With SevenNet-l3i5 (machine-learned potential), we obtain for Ga4Al3P3Sb4 [R3m] an atomic volume of 25.7 Å³ per atom.
With r2SCAN+D3(BJ), we obtain for S1 Se5 Sn3 [P3m1, #156] (on the lattice of Pt3SSe5) a calculated band-gap energy of 0.00 eV. Measurements on unstrained S1 Se5 Sn3 (alloy, P-3m1) find an optical gap of 1.41 eV (300 K, piezoreflectance).
Calculations on orthorhombic Ag₃Sn (+1.5% uniaxial strain along [010]) with HSE06 yield an average DOS within approximately ±0.2 eV of the Fermi level of 0.209 states/eV per atom, an E(ε) − E(0) of 1.054 meV/atom and an applied uniaxial stress (σ > 0 for tension) of 1.174 GPa.
Calculations on K2 Pt1 S2 [Cmc2₁, #36] (at 1 GPa) with GW (G0W0@PBE) yield a calculated band-gap energy of 2.61 eV.
Calculations on MgZn4Se4Te [Imm2] with HSE06 yield a calculated minimum direct energy gap of 2.192 eV.
Calculations on antiperovskite La3InN [Pm-3m] with r2SCAN+SOC yield an atomic volume of 27.2 Å³ per atom. In experiments on it, the volume is 26.96 Å³/atom (diffraction).
With CHGNet 0.3.0 (machine-learned potential), we obtain for Cu1 Pd1 Sr2 [R3m, #160] (-2% biaxial strain in the (11-20) plane) an E(ε) − E(0) of 2.268 meV/atom and an average in-plane normal stress (+ tensile, − compressive) of -0.578 GPa.
Calculations on O4 Sc1 Y1 [Cm, #8] (-1% biaxial strain in the (010) plane) with PBEsol yield an atomic volume of 11.4 Å³ per atom.
Calculations on ordered Cd₀.₄Zn₀.₆S [Imm2, #44] with r2SCAN yield a ΔEf of -0.92 eV/atom.
Calculations on Au1 Ga6 La1 [P4/mmm, #123] with LDA yield a calculated band-gap energy of 0.00 eV.
Calculations on Mo1 N4 Ti1 V2 [P3m1, #156] with PBEsol yield a ΔEf of -1.20 eV/atom.
Calculations on InAlTe2 [I4/mcm] with r2SCAN yield a ΔEf of -0.47 eV/atom.
With rVV10, we obtain for SnSbTe3 [P21/m] (on the lattice of GeSbTe3) (remark: doubtful) an average DOS within approximately ±0.2 eV of the Fermi level of 0.471 states/eV per atom.
With r2SCAN, we obtain for B1 Pd2 [I4/mcm, #140] an atomic volume of 11.7 Å³ per atom. As measured, B1 Pd2 (Pnnm) has a volume of 12.47 Å³/atom (diffraction).
Calculations on Al2 S2 Se1 [Imm2, #44] with PBEsol yield an atomic volume of 22.3 Å³ per atom.
Calculations on Pd2 Y1 Zn1 [P4/mmm, #123] with TM yield an average DOS within approximately ±0.2 eV of the Fermi level of 0.416 states/eV per atom and an average vF of 6.021 10⁵ m/s.
With r2SCAN, we obtain for NaMgBi [F-43m] a theoretical density of 4.828 g/cc, a nearest-neighbor distance averaged over all atoms of 3.059 angstrom, a cell parameter a of 7.064 angstrom and a mean distance d_avg of the 8 nearest atoms from the Bi site of 3.059 angstrom.
Calculations on As2 Ge1 Zn1 [Pna2₁, #33] with optB88-vdW (remark: doubtful: it includes the strain energy of another functional's geometry) yield a ΔEf of -0.12 eV/atom. When As2 Ge1 Zn1 (I-42d) is measured, the formation enthalpy is -73.2 kJ/mol, or -0.19 eV/atom.
With LDA, we obtain for D019 MoIr₃ (+1.2% biaxial strain in the (11-20) plane) a calculated band-gap energy of 0.00 eV.
Calculations on Al2 Cu1 Pt1 [I4/mmm, #139] with PBEsol yield a ρ × λ (directional average) of 10.57 10⁻¹⁶ Ω m², a ρλ perpendicular to the c-axis of 10.68 10⁻¹⁶ Ω m², a ρ0λ along c of 10.37 10⁻¹⁶ Ω m², a Voigt-Reuss-Hill Poisson ratio ν_VRH of 0.402, a polycrystalline longitudinal sound velocity of 4.778 km s⁻¹ and a S-wave velocity of the polycrystalline material of 1.935 km s⁻¹.
Calculations on Ca3 N2 [P-3m1, #164] (+2.4% biaxial strain in the (10-10) plane) with PBEsol (remark: without LO-TO splitting) yield a highest optical phonon frequency at Γ of 420 cm⁻¹.
Calculations on ordered Cd₀.₅Mg₀.₅S₀.₅Se₀.₅ [R3m, #160] with mBEEF yield a calculated minimum direct energy gap of 1.996 eV.
With SevenNet-0 (machine-learned potential), we obtain for Al5 N1 P3 Sb1 [R3m, #160] a min. optical phonon freq. at Γ (imag. as negative) of 43.05 cm⁻¹.
With PET-MAD-S 1.6 (machine-learned potential), we obtain for Cu1 Fr1 Li1 Po2 [I-4m2, #119] (remark: doubtful: it relaxed to a cell whose proportions differ from the given one's by over 8%) a polycrystalline shear modulus in the Voigt-Reuss-Hill approximation of 14.16 GPa, an E_Hill of 35.33 GPa, a stiffness matrix element C11 of 41.46 GPa, a stiffness matrix element C12 of 8.38 GPa, a stiffness matrix element C13 of 18.61 GPa and a stiffness matrix element C33 of 36.81 GPa.
Calculations on V2WIn [P4/mmm] with HISS yield a stiffness matrix element C44 of 107.0 GPa, a Voigt-Reuss-Hill Poisson ratio ν_VRH of 0.251, a polycrystalline longitudinal sound velocity of 5.262 km s⁻¹, a S-wave velocity of the polycrystalline material of 3.034 km s⁻¹ and a ΘD (elastic) of 400.8 K.
With PBEsol, we obtain for Al1 O1 Sr3 [Pm-3m, #221] a ΔEf of -1.18 eV/atom.
Calculations on Ag1 Co2 Ta1 [P4/mmm, #123] (on the lattice of TaAgAl2) with OFR2 yield an average DOS within approximately ±0.2 eV of the Fermi level of 0.982 states/eV per atom and an average vF of 3.747 10⁵ m/s.
With SCAN, we obtain for Cu1 Sb1 Sr1 [P-6m2, #187] a calculated band-gap energy of 0.00 eV.
Calculations on Cs1 Sb1 Sn1 [R3m, #160] with PBEsol on HSE06 bands+SOC yield an isotropic average of the electron mobility at T = 300 K of 2084 cm²/(V s), an electron mobility in the ab plane at 300 K of 2519 cm²/(V s), a c-axis electron mobility at 300 K of 1214 cm²/(V s), a 300 K hole mobility μp, avg. over crystal directions of 463.1 cm²/(V s), a hole mobility perpendicular to the c axis at 300 K of 348.8 cm²/(V s) and a hole drift mobility μp (∥ c, T = 300 K) of 691.7 cm²/(V s).
With v2-sregTM, we obtain for O1 Sn2 V6 [P-3m1, #164] (on the lattice of Ti6Sn2O) an average DOS within approximately ±0.2 eV of the Fermi level of 0.793 states/eV per atom.
With PET-OMAD-S (machine-learned potential), we obtain for As3 B4 Bi3 In2 [P3m1, #156] a min. optical phonon freq. at Γ (imag. as negative) of 24.21 cm⁻¹.
With r2SCAN-L, we obtain for Cu7 Si1 [Fm-3m, #225] an average DOS within approximately ±0.2 eV of the Fermi level of 0.262 states/eV per atom.